Calculations on Ga₅IrTa (space group P4/mmm) with HSE06 yield a V/N of 16.4 Å3/atom.
With PET-MAD-S 1.6 (machine-learned potential), we obtain for SrKI₃ (space group Cmcm) a V/N of 43.7 Å3/atom.
Calculations on KRbBr₂ (space group Fm3̄m) with PET-OMat-S+D3(BJ) (machine-learned potential) yield a V/N of 32.9 Å3/atom.
Calculations on CuAl2-type NiTa₂ (-3% (001) biaxial strain) with BEEF-vdW yield a V/N of 15.3 Å3/atom. Experimentally, unstrained NiTa2 (I4/mcm) has a volume of 15.55 Å³/atom (diffraction).
Calculations on PbCdSr₂S₄ (space group P2/m) with mBEEF yield a V/N of 26.0 Å3/atom.
Calculations on ZnMgO₂ (space group P3m1) with r²SCAN yield a V/N of 11.8 Å3/atom.
Calculations on Al₈P₇As (space group F4̄3m) with r2SCAN+D4 yield a V/N of 20.6 Å3/atom.
With PET-OMat-S (machine-learned potential), we obtain for Cu₃MnNi₄ (space group Fmm2) a V/N of 11.4 Å3/atom.